formula	space group	case	functional	remark	result	lab value
potassium silver vanadium sulfide (K2AgVS4)	Fddd, No. 70	-	DFT (r2SCAN)	-	crystal density 2.888 g/cm³; mean nearest-neighbour distance 2.490 angstrom; unit cell dimension a 5.791 angstrom; unit-cell edge length b 13.01 angstrom; c-axis lattice parameter 22.29 angstrom; ⟨dNN⟩ (V site, 4-fold coordination) 2.171 angstrom	a = 5.807, b = 12.939, c = 22.296 Å (diffraction, on the paper's own axes)
ordered Ga0.5Al0.5N	R-3m, No. 166	(0001)-plane biaxial strain: -2%	DFT (PBEsol)	-	strain perpendicular to the (0001) plane 0.541 %	-
titanium vanadium oxide (TiVO4)	I-4m2, No. 119	(110)-plane biaxial strain: +2.4%	PET-OMat-S (machine-learned potential)	-	mean atomic volume 11.9 Å3/atom	-
SnGeSe2	Pmc21	+2% uniaxial strain along [100]	GW (G0W0@PBE)	-	calculated Eg^dir 1.049 eV	-
ordered Sc0.5In0.5N	P4/mmm, No. 123	under uniaxial strain of +1.2% in the [110] direction	DFT (PBE)	without LO-TO splitting	highest phonon wavenumber at q = 0 (without LO–TO splitting) 501 cm-1	-
ScGe2SbSe5	-	two-dimensional (2D) nanosheet, biaxially strained in plane by -1.5%	hybrid DFT (HSE06)	doubtful	ionization potential (IP) 4.75 eV	-
intermetallic KAg4In6	P-6m2, No. 187	-	DFT-LDA	-	bulk modulus B 64 GPa	-
1T-tin disulfide	-	(0001)-plane biaxial strain: +1.6%	PBE+D3(BJ)	-	hole effective mass mh* harmonically averaged over directions 0.435 m0; E(ε) − E(0) 5.030 meV/atom; avg. in-plane stress (+ = tension) 2.183 GPa	-
MnSi2 (manganese disilicide)	I4/mmm, No. 139	-	DFT-LDA	-	DOS within ~0.2 eV of EF 0.356 states/eV per atom; mean Fermi velocity ⟨vF⟩ 3.774 10⁵ m/s; spin polarisation near the Fermi level 49.58 %; largest atomic spin magnetic moment 0.892 μB; structural energy difference relative to the I4/mcm form -46.17 meV/atom; shear modulus (VRH average) 135.1 GPa	-
ruthenium niobium oxide (RuNbO4)	I-4m2, No. 119	-	DFT (PBEsol)	-	mean atomic volume 11.7 Å3/atom	-
GaB4N5	R3m, No. 160	(10-10)-plane biaxial strain: +2%	DFT (r2SCAN)	-	c-axis lattice parameter 33.95 angstrom; crystal density 4.249 g/cm³; mean nearest-neighbour distance 1.590 angstrom; minimum distance from N to its nearest neighbors 1.531 angstrom; first-shell N bond distance (max.) 1.666 angstrom; strain perpendicular to the (10-10) plane -0.709 %	-
intermetallic GdRu2	Fd-3m, No. 227	at the lattice parameters of GdFe2	DFT (PBEsol)	-	net spin moment 0.00 μB per atom	unstrained GdRu2 (C14, P63/mmc): saturation moment per atom = 2.12 μB
CsCl-type IrAl	-	-	DFT (PBE)	-	mean Fermi velocity ⟨vF⟩ 4.395 10⁵ m/s; shear modulus (VRH average) 89.01 GPa; Young's modulus (Voigt–Reuss–Hill average) 236.6 GPa; elastic modulus C11 300.0 GPa; elastic modulus C12 195.6 GPa; elastic modulus C44 127.2 GPa	-
rutile tin dioxide	P4_2/mnm, No. 136	under uniaxial strain of -1% in the [001] direction	PET-OMat-S (machine-learned potential)	-	E(ε) − E(0) 1.129 meV/atom; axial stress under uniaxial loading (tensile positive) -2.899 GPa	-
beryllium zinc oxide (Be3ZnO4)	Amm2, No. 38	+1.2% [001]/[010] shear strain	DFT (PBEsol)	-	calculated VBM–CBM gap 3.57 eV	-
Ti4Ta4CN7	Amm2, No. 38	-	r²SCAN+rVV10	-	DOS within ~0.4 eV of EF 0.390 states/eV per atom	-